First-principles data

compound & space group & system & theory & remark & result & lab value \\
\hline
K2HgSe & No. 225 & - & evGW0+BSE & - & refractive index at 589 nm with excitons 3.094 & - \\
MgLiAgTiSe4 & No. 82 & - & HISS & - & elastic Debye temperature 198.5 K & - \\
Li2MgZnAs2 & P-4m2 & 2 + 2 superlattice & PET-OMat-S (machine-learned potential) & - & volume 18.8 Å³/atom & - \\
ordered ZnS0.5Te0.5 & No. 156 & ε_[0001] = -1.5%, uniaxial & sX-LDA & - & calculated smallest direct gap 1.001 eV & - \\
MgCd3S2Te2 & Pm & - & PET-OMAD-S (machine-learned potential) & - & lowest optical phonon at the zone centre (negative if imaginary) 26.22 cm⁻¹ & - \\
LaAu2Cd2 & I4/mmm & - & r2SCAN & - & energy of formation -0.61 eV/atom & - \\
HZnOF & No. 62 & - & vdW-DF-cx & - & calculated smallest direct gap 2.715 eV & - \\
YCd2NbO6 & No. 146 & - & r2SCAN & without LO-TO splitting & top optical phonon 751 cm-1 & - \\
LuLi5F8 & I-4m2 & - & PBEsol & - & static permittivity 15.4 & - \\
TaCuAl & No. 189 & - & PBEsol & - & density of states within about 0.2 eV of the Fermi level 0.530 states/eV per atom; shear modulus (Hill average) 83.15 GPa; Young's modulus (Hill average) 215.0 GPa; elastic constant C11 262.0 GPa; elastic constant C12 101.9 GPa; elastic constant C13 147.5 GPa & - \\
BaCa2Sb2 & No. 164 & - & r2SCAN & - & elastic constant C13 20.76 GPa; elastic constant C33 43.82 GPa; elastic constant C44 24.62 GPa; Poisson's ratio (Hill average) 0.257; longitudinal speed of sound in a polycrystal 3.807 km/s; transverse speed of sound in a polycrystal 2.178 km/s & - \\
BN & Fmm2 & - & LDA & doubtful: it includes the strain energy of another functional's geometry & energy relative to the P63/mmc structure 1.65 meV/atom & - \\
TaTi2W3 & No. 123 & - & PBEsol & - & density of states within about 0.2 eV of the Fermi level 1.297 states/eV per atom; shear modulus (Hill average) 56.75 GPa; Young's modulus (Hill average) 156.8 GPa; elastic constant C11 297.9 GPa; elastic constant C12 180.6 GPa; elastic constant C13 183.3 GPa & - \\
Ta3MoSnP3 & No. 38 & - & r2SCAN & - & phonon-limited resistivity at 300 K 116.8 μΩ cm & - \\
SrAgO2 & No. 123 & ε_[001] = -0.8%, uniaxial & BEEF-vdW & - & lowest optical phonon at the zone centre (negative if imaginary) 78.26 cm⁻¹ & - \\
VMnCd & No. 107 & - & MACE-MPA-0 (machine-learned potential) & - & elastic constant C44 72.54 GPa; Poisson's ratio (Hill average) 0.254; longitudinal speed of sound in a polycrystal 4.631 km/s; transverse speed of sound in a polycrystal 2.659 km/s; elastic Debye temperature 355.0 K & - \\
ordered Cu2Sn0.5Si0.5S3 & No. 8 & (001)-plane biaxial strain: -2.4% & PET-OMat-S (machine-learned potential) & - & volume 18.5 Å³/atom & - \\
KNa2Sb & No. 225 & - & LDA & - & calculated band gap 0.66 eV & band gap = 1.0 eV \\
LuCuNO & No. 123 & - & WC & - & density of states within about 0.2 eV of the Fermi level 0.528 states/eV per atom; mean Fermi velocity 3.528 10⁵ m/s & - \\
germanium(IV) sulfide & No. 122 & P = 6 GPa & DD-r2SCANH & - & calculated smallest direct gap 3.532 eV & - \\
InB2N3 & No. 156 & - & HSE06 & - & calculated smallest direct gap 1.070 eV; hole mass (harmonic mean over directions) 1.068 m_e & - \\
Ti3Sn & Pmmn & on the lattice of Ti3Al & r2SCAN+D3(BJ)+SOC & - & density of states within about 0.2 eV of the Fermi level 0.929 states/eV per atom & - \\
Al3BN2As2 & Cm & - & PBEsol & - & lowest optical phonon at the zone centre (negative if imaginary) 87.17 cm⁻¹ & - \\
LiAgGa2Te4 & I-4 & - & r2SCAN+SOC & - & volume 30.4 Å³/atom & - \\
ZrNbP & I4/mmm & - & HSE06 & - & energy of formation -1.19 eV/atom & - \\
ordered HgS0.5Se0.5 & No. 186 & - & HSE06 & - & calculated band gap 0.00 eV & - \\
Tl2VF6 & Fm-3m & -0.8% uniaxial strain along [111] & PBEsol & - & volume 17.0 Å³/atom & - \\
InGa4As5 & I-4 & - & PET-OMAD-S (machine-learned potential) & - & lowest optical phonon at the zone centre (negative if imaginary) 69.20 cm⁻¹; mean lattice thermal conductivity at 300 K 15.25 W/(m K); lattice thermal conductivity across the c axis at 300 K 15.54 W/(m K); lattice thermal conductivity along the c axis at 300 K 14.65 W/(m K); mean lattice thermal conductivity at 300 K with a single isotope of each element 15.33 W/(m K) & - \\
MgLu3N & No. 221 & - & PBEsol & without LO-TO splitting & top optical phonon 362 cm-1 & - \\
RbBeAs & No. 187 & - & MACE-MPA-0 (machine-learned potential) & - & energy of formation -0.35 eV/atom & - \\
GaAl2BN4 & No. 82 & P = 8 GPa & LDA & - & calculated band gap 3.04 eV & - \\
rubidium iodate & No. 31 & lattice parameters set to CsIO3 values & HSE06 & - & calculated smallest direct gap 3.887 eV; median energy of the optical transitions 8.395 eV & unstrained RbIO3 (R3m): optical gap = 4.0 eV (at an unstated temperature) \\